| Compound | Space group | Case | Functional | Remark | Result | observed |
|---|---|---|---|---|---|---|
| ordered Sn1.5Ge0.5C | P3m1 | - | GGA-PBE | - | electronic density of states near the Fermi level (within about 0.4 eV) 0.194 states/eV per atom | - |
| LaAlO3 | I4/mcm | - | PBEsol+D3 | - | calculated direct band gap 3.559 eV | LaAlO3 (R-3c): band gap 5.6 eV (single crystal, optical measurement) |
| Ba2HfVO6 | P4/mmm | - | LDA | - | electronic density of states near the Fermi level (within about 0.2 eV) 0.304 states/eV per atom; spin polarization around the Fermi energy 76.37 %; largest atomic spin magnetic moment 0.585 Bohr magnetons | - |
| Pb2ZrGeN4 | Cm | - | HSE06@PBE | - | calculated direct band gap 3.038 eV | - |
| SnGe3Te4 | R-3m | +2.4% biaxial strain in the (10-10) plane, other dimensions held | GGA-PBEsol | - | average nearest-neighbor distance 3.005 Å; shortest Ge–neighbor distance in the first coordination shell 2.982 Å; maximum first-shell bond length around germanium 3.025 Å | - |
| copper indium diselenide | R3m | (10-10) in-plane biaxial strain of -2.25% | MACE-MPA-0 (machine-learned potential) | - | strain energy 6.282 meV/atom; average in-plane stress (tensile positive) -1.808 GPa | - |
| V2TaMoS8 | P-6m2 | (0001) in-plane biaxial strain of +1.5% | PBE+D3(BJ) | - | average volume per atom 17.8 Å³ per atom | - |
| ordered Mg0.5Zn2.5Sb2 | P-42m | under an applied pressure of 3 GPa | LDA | doubtful | electronic density of states near the Fermi level (within about 0.2 eV) 0.189 states/eV per atom | - |
| TlInP2 | R3m | +2% biaxial strain in the (11-20) plane, other dimensions held | GGA-PBE | without LO-TO splitting | highest Γ-point phonon frequency 280 cm⁻¹ | - |
| PtH4 | I4_1md | (001) in-plane biaxial strain of -1% | GGA-PBEsol | - | average volume per atom 7.7 Å³ per atom | - |
| Sb2Se2Te | R-3m | (0001) in-plane biaxial strain of +2% | PBE+D4 | without LO-TO splitting | highest Γ-point phonon frequency 185 cm⁻¹ | - |
| PtZnO2 | P4/nmm | - | rev-vdW-DF2 | - | density ρ 9.811 g/cm³; average nearest-neighbor distance 2.061 Å; a-axis lattice constant 4.001 Å; lattice parameter c 6.185 Å; ⟨dNN⟩ (Pt site, 4-fold coordination) 2.049 Å | - |
| InVP2Br2 | P-6m2 | - | vdW-DF-cx | - | electronic density of states near the Fermi level (within about 0.2 eV) 0.588 states/eV per atom | - |
| Ba2ZrSnO6 | P4/mmm | - | GGA-PBEsol | - | density ρ 6.735 g/cm³; average nearest-neighbor distance 2.242 Å; a-axis lattice constant 5.857 Å; lattice parameter c 4.172 Å; ⟨dNN⟩ (Ba site, 5-fold coordination) 2.931 Å | - |
| ZrPtS4 | P2/m | -0.8% biaxial strain in the (100) plane | HSE | - | calculated direct band gap 1.667 eV | - |
| Ti3InN4 | Pm-3m | - | LDA | - | E_f -1.37 eV/atom | - |